Calculated properties

monoclinic Er₂Fe₁₇C in C2/m by PBE -> volume 12.9 Å³/atom
tetragonal ScBSe₃ in I-4m2 by PBE -> density of states within about 0.2 eV of the Fermi level 0.244 states/eV per atom
trigonal Nb₂Si in P-3m1 by PBEsol -> density 6.880 g/cm³, mean distance to the nearest neighbour 2.531 Å, lattice constant a 3.337 Å, lattice constant c 5.353 Å, mean distance from the Si site to its 6 nearest neighbours 2.531 Å
hexagonal Hf₂P in P-62m by PBEsol -> formation energy -1.01 eV/atom
TlTiOSe in Pmm2 by PBEsol -> formation energy -1.29 eV/atom
ZrCo3B2 in P6/mmm, +2% uniaxial strain along [11-20], other dimensions held by r²SCAN (remark: without LO-TO splitting) -> highest zone-center phonon 640 cm-1
hexagonal BN in P6₃/mmc, +3.6% equibiaxial strain in (0001) by optB88-vdW (remark: doubtful) -> hole mass (harmonic mean over directions) 1.236 m_e
orthorhombic Ti₃Nb₂C₂N₃ in Imm2 by MACE-MPA-0 (machine-learned potential) -> lowest optical phonon at the zone centre (negative if imaginary) 113.2 cm⁻¹
orthorhombic GeBi₂S₂Te₂ in Imm2, at 3 gigapascals by PBE -> volume 28.5 Å³/atom
GaN by PBE0@PBE -> calculated smallest direct gap 3.853 eV [experiment: band gap = 3.51 eV (wurtzite, 2 K)]
rhombohedral RuCoSi₄ in R-3m by SevenNet-l3i5 (machine-learned potential) -> formation energy -0.43 eV/atom
cubic CsSnBr₃ in Pm-3m, (111) plane strained biaxially by +2.4%, remaining dimensions unchanged by PBEsol (remark: doubtful) -> energy relative to the unstrained cell 6.178 meV/atom
tetragonal Fe₂IrPd in P4/mmm, -1.6% equibiaxial strain in (001) by RPBE (remark: doubtful: the average over energy may be far from the value at the Fermi level itself, and can even change the other way) -> density of states within about 0.4 eV of the Fermi level 0.770 states/eV per atom
tetragonal ordered Ba₀.₅Ca₀.₅TiO₃ in P4/mmm, +0.75% equibiaxial strain in (001) by PBEsol -> calculated smallest direct gap 2.034 eV
orthorhombic TiPtSi in Pnma, in the unit cell of ZrPtSi by PBEsol -> density of states within about 0.4 eV of the Fermi level 0.580 states/eV per atom
MgCdZn2O4 in Amm2, +2% uniaxial strain along [100], other dimensions held by PBE0@PBE -> calculated smallest direct gap 2.960 eV
orthorhombic ordered Sr₀.₅Ca₀.₅ZrO₃ in Cmmm by HSE06 -> calculated band gap 4.81 eV
tetragonal Au₂Cu₂InSn in I4mm by PBEsol -> volume 17.6 Å³/atom
trigonal PbSiGe₂ in P3m1, -0.75% uniaxial deformation along [0001] by r²SCAN -> volume 26.1 Å³/atom
tetragonal Rb₅Fe₂NiO₆ in I-42d by r²SCAN -> largest spin moment on one atom 3.330 μB
MnCoNi6 in P4/mmm by LDA (remark: doubtful: it includes the strain energy of another functional's geometry) -> formation energy 0.01 eV/atom
trigonal Nb₄BPSe₂ in P-3m1, in the unit cell of Nb₄BPS₂ by PBE -> density of states within about 0.2 eV of the Fermi level 0.475 states/eV per atom
rhombohedral ordered Ga₀.₄Al₀.₆P₀.₆As₀.₄ in R3m by GFN1-xTB (tight binding) -> lowest optical phonon at the zone centre (negative if imaginary) 38.97 cm⁻¹
Na4MnN2S in P4/mmm, at 1.5 GPa by rSCAN -> calculated band gap 0.00 eV
CsCl-type RuTa by PBE -> volume 16.0 Å³/atom [experiment: volume = 16.19 Å³/atom (diffraction)]
SrV2CrO7 in Pmmn by PBE+U -> formation energy -2.52 eV/atom
wurtzite CdO in P63mc by MACE-MPA-0 (machine-learned potential) -> shear modulus (Hill average) 18.30 GPa, Young's modulus (Hill average) 51.45 GPa, elastic constant C11 126.6 GPa, elastic constant C12 90.03 GPa, elastic constant C13 77.25 GPa, elastic constant C33 96.95 GPa
monoclinic ordered PdSe₁.₅S₀.₅ in Pc by rev-vdW-DF2 -> calculated band gap 0.00 eV
GaB5N6 in P-62m by r2SCAN+D3(BJ) -> lattice constant a 4.532 Å, lattice constant c 6.451 Å, density 3.007 g/cm³, mean distance to the nearest neighbour 1.487 Å, shortest distance from Ga to its first shell of neighbours 1.757 Å, longest distance from Ga to its first shell of neighbours 1.757 Å
ZrHf3O8 in Cmmm by PBEsol -> volume 12.5 Å³/atom
Zn2AsI in R3m by PET-OMat-S (machine-learned potential) (remark: doubtful: it relaxed to a cell whose proportions differ from the given one's by over 8%) -> bulk modulus 25 GPa
orthorhombic K₂NaGaAs₂ in Ibam, -3% equibiaxial strain in (001) by PBEsol (remark: doubtful) -> hole mass (harmonic mean over directions) 0.375 m_e